Computed values

Task: estimate the optB86b-vdW result for tetragonal LiCa2NTe (space group P4/mmm) (remark: doubtful: it includes the strain energy of another functional's geometry).
Answer: heat of formation -1.21 eV/atom

Task: estimate the PBEsol result for rhombohedral CdZn4Te5 (space group R3m).
Answer: lowest zone-center optical phonon frequency (negative if imaginary) 25.86 cm^-1

Task: estimate the r2SCAN result for monoclinic MgHgTe2 (space group Cm).
Answer: electron effective mass 0.11 m0

Task: estimate the PBEsol result for rock-salt yttrium nitride ((001) plane strained biaxially by +1%).
Answer: E(ε) − E(0) 3.369 meV atom⁻¹ and half-trace of the in-plane stress tensor (compression negative) 3.674 GPa

Q: What does PET-OMAD-S (machine-learned potential) give for rhombohedral HfZrMoN2 (space group R3m)?
A: The B0 is 232 GPa.

Task: estimate the PET-OMAD-S (machine-learned potential) result for rhombohedral Mo2GaC (space group R3m).
Answer: elastic modulus C44 130.6 GPa, ν (Hill average) 0.292, aggregate compressional wave velocity VP 5.784 km s⁻¹, transverse elastic wave velocity in the polycrystal 3.133 km s⁻¹ and ΘD (elastic) 443.8 K

When LiTaO3 (R3c) is measured, the volume is 10.57 Å³/atom (293 K, diffraction).
Q: What does r2SCAN give for ferroelectric lithium tantalate?
A: The atomic volume is 10.5 Å^3/atom.

Task: estimate the revTPSS result for monoclinic Ca4TaNbAs6 (space group C2) (remark: doubtful: it includes the strain energy of another functional's geometry).
Answer: heat of formation -0.73 eV/atom

Q: What does PET-OMat-S (machine-learned potential) give for Co2RhAl (space group P4/mmm)?
A: The atomic volume is 12.5 Å^3/atom.

Task: estimate the r2SCAN+SOC result for orthorhombic TaW2Ti (space group Imm2).
Answer: atomic volume 16.5 Å^3/atom

Task: estimate the vdW-DF3-opt2 result for trigonal Li2BaCaSb2 (space group P-3m1).
Answer: elastic modulus C33 60.54 GPa, elastic modulus C44 30.71 GPa, ν (Hill average) 0.184, aggregate compressional wave velocity VP 4.127 km s⁻¹, transverse elastic wave velocity in the polycrystal 2.569 km s⁻¹ and ΘD (elastic) 279.9 K

Task: estimate the PBEsol result for cubic germanium monoxide (GeO) (space group P2_13).
Answer: lowest zone-center optical phonon frequency (negative if imaginary) 113.7 cm^-1, orientation-averaged phonon thermal conductivity at 300 K 6.166 W/(m·K) and lattice thermal conductivity (κxx + κyy + κzz)/3 at 300 K with one isotope per element 6.267 W/(m·K)